Calculated properties

At the MACE-MPA-0+D3(BJ) (machine-learned potential) level, CuAlBr₄ (C2/m) shows a cell volume per atom of 24.6 Å^3/atom. Experiment gives CuAlBr4 (P-42c) a volume of 29.04 Å³/atom (293 K, diffraction).
According to PET-MAD-S 1.6 (machine-learned potential), V₂W₃ (C2/m) has a cell volume per atom of 15.0 Å^3/atom.
According to DFT (PBEsol), AgLi₂Sb (Fm3̄m) has a cell volume per atom of 16.9 Å^3/atom. When AgLi2Sb (F-43m) is measured, the volume is 17.83 Å³/atom (diffraction).
According to DFT (PBE), TaWMoP₃ (Cm) has a cell volume per atom of 15.0 Å^3/atom.
At the DFT (PBE) level, KCdCl₃ (Pm3̄m) shows a cell volume per atom of 28.8 Å^3/atom.
At the PET-OMAD-S (machine-learned potential) level, YInSc₂Al₂N₆ (C2) (+1.6% axial strain in the [010] direction) shows a cell volume per atom of 11.1 Å^3/atom.
According to DFT (PBEsol), fluorite TiO₂ (Fm3̄m) has a cell volume per atom of 9.1 Å^3/atom. In experiments on TiO2 (P42/mnm), the volume is 10.39 Å³/atom (diffraction).
At the DFT (PBEsol) level, Ba₂SnZrO₆ (P4/mmm) shows a cell volume per atom of 14.3 Å^3/atom.
According to DFT (PBEsol), spinel CuV₂S₄ (pressure: 1.5 GPa) has a cell volume per atom of 16.2 Å^3/atom.
According to DFT (PBEsol), NiCu₂Al₅ (Pmm2) has a cell volume per atom of 13.7 Å^3/atom.
At the PET-MAD-S 1.6 (machine-learned potential) level, ZrSiC2 (P63mc) shows a cell volume per atom of 13.4 Å^3/atom.
According to DFT (PBE), Tl₆Sb₅Bi (P4̄m2) has a cell volume per atom of 39.9 Å^3/atom.
According to DFT (PBEsol), YAg₃B (Pm3̄m) has a cell volume per atom of 17.3 Å^3/atom.
At the DFT-LDA level, ordered Ge₁.₅Si₁.₅N₄ (R3) (-1.6% biaxial strain parallel to (0001)) shows a cell volume per atom of 10.1 Å^3/atom.
At the PET-OMat-S (machine-learned potential) level, CoAg₂Al (P3m1) (-0.75% axial strain in the [112̄0] direction) shows a cell volume per atom of 15.3 Å^3/atom.
According to GFN1-xTB (tight binding), Si₅C₃Ge₂ (Imm2) (+3% axial strain in the [001] direction) (remark: doubtful: it relaxed to a cell whose proportions differ from the given one's by over 8%) has a cell volume per atom of 15.2 Å^3/atom.